Simulation summary

Crystal, Space group, Case, Theory, Remark, Result, experiment
NbMoWSe6, Cm, -, optB88-vdW, -, D(E) averaged from about 0.4 eV below to about 0.4 eV above EF 0.403 states/eV per atom, -
CrNi5, "P4/mmm, no. 123", -, MEAM (force field), -, mean atomic volume 11.1 Å3/atom, -
MnPd5Bi, "P4/mmm, no. 123", "neutral Mn antisite on the Bi site (MnBi), simulation box of 28 atoms", PBEsol, -, D(E) averaged from about 0.4 eV below to about 0.4 eV above EF 0.598 states/eV per atom; spin polarization near EF 17.98 %; M_tot per cell 22.06 Bohr magnetons; largest on-site spin moment 4.173 Bohr magnetons, -
TaAu5(110) surface, "P4/mmm, no. 123", 8.2 Å thin film, PBEsol, -, γ_surf 1.54 J/m2, -
Sr2AgGa4Ge3, "C222, no. 21", "Si substitutional on Ga (SiGa) (site 2 of 3), 1 of 12 replaced", PBEsol, -, ΔE_sub 0.57 eV, -
Ga3B2NP4(11-20) surface, "R3m, no. 160", 6.9 Å thin film, r2SCAN, -, nearest-neighbor distance averaged over all atoms 1.968 Å; geometric slab thickness excluding atomic radii 6.239 Å; shortest interatomic contact 1.867 Å, -
RhAl8(100) surface, "I4/mmm, no. 139", 4.2 Å thin film, PBEsol, -, γ_surf 1.26 J/m2, -
SiTe, P-3m1, "I substituting for Te (site 3 of 3), 1 in 24", r2SCAN, doubtful: it includes the strain energy of another functional's geometry, ΔE_sub 0.56 eV, -
bridgmanite (MgSiO3), -, "Pb substitutional on Si (PbSi), 25% Pb doping", MS2, doubtful, theoretical widest band gap in the vicinity of the Fermi level 2.511 eV, "undoped MgSiO3 (enstatite, Pbca): band gap 8.8 eV (300 K, normal-incidence specular reflectance)"
Cd3Zn5Se8, "Pmm2, no. 25", "neutral Zn vacancy (VZn) (site 1 of 5), simulation box of 32 atoms", r2SCAN, -, theoretical widest band gap in the vicinity of the Fermi level 1.269 eV; theoretical energy separation between the highest filled and lowest empty states 0.000 eV, -
HfTiTaPd, P4mm, -, MACE-MPA-0 (machine-learned potential), -, lowest ω_opt(Γ) (< 0 if imaginary) 109.5 cm^-1, -
Hf3Zr13W2P18, C2, far pair, r2SCAN+SOC, -, D(E) averaged from about 0.4 eV below to about 0.4 eV above EF 0.517 states/eV per atom, -
Ga2MnWO8(010) surface, "Cmmm, no. 65", 10.0 Å thin film, PBEsol, -, largest on-site spin moment 2.510 Bohr magnetons, -
LaVOSe2, "C2/m, no. 12", -, SevenNet-l3i5 (machine-learned potential), -, mean atomic volume 20.0 Å3/atom, "volume 19.20 Å³/atom (293 K, diffraction)"
Yb2AgAuIn4, "Amm2, no. 38", -, PET-OMat-S (machine-learned potential), -, mean atomic volume 23.1 Å3/atom, -
NbW3Se4Te4, "P3m1, no. 156", "Mo substitutional on W (MoW) (site 2 of 3), 1 of 9 replaced", r2SCAN, -, D(E) averaged from about 0.4 eV below to about 0.4 eV above EF 0.244 states/eV per atom, -
U4Re7Si6, "Im-3m, no. 229", "neutral Si vacancy (VSi), simulation box of 34 atoms", r2SCAN, -, D(E) averaged from about 0.4 eV below to about 0.4 eV above EF 0.908 states/eV per atom, -
La4Au3Li, "Pmm2, no. 25", -, BEEF-vdW, -, theoretical bandgap energy 0.00 eV, -
NaF3(11-20) surface, "R-3m, no. 166", 3.7 Å thin film, r2SCAN, -, theoretical smallest valence-to-conduction band gap at the same k-point 2.873 eV, -
SnSe, -, "Ga substituting for Sn in a sheet, 1 in 18", PBEsol, -, lattice parameter a 4.209 Å; thickness excluding van der Waals radii 3.004 Å; average distance from the dopant site to its 5 nearest neighbors 2.773 Å; areal strain based on area per atom -1.115 %, -
NiAu2Zn2(001) surface, "C2/m, no. 12", 10.6 Å thin film, vdW-DF2, -, work function Φ 4.77 eV, -
InAlPSb, "R3m, no. 160", "neutral In antisite on the Al site (InAl) (next to 3 P and 1 Sb), simulation box of 32 atoms", HSE06, -, theoretical energy separation between the highest filled and lowest empty states 0.186 eV, -
tetragonal BaTiO3, "P4mm, no. 99", "neutral O vacancy (VO) (next to 1 Ti), simulation box of 30 atoms", SCAN+rVV10, -, largest on-site spin moment 0.245 Bohr magnetons, -
In3GaPAs3, Cm, "(010) surface, 6.3 Å film", r2SCAN, -, γ_surf 0.65 J/m2, -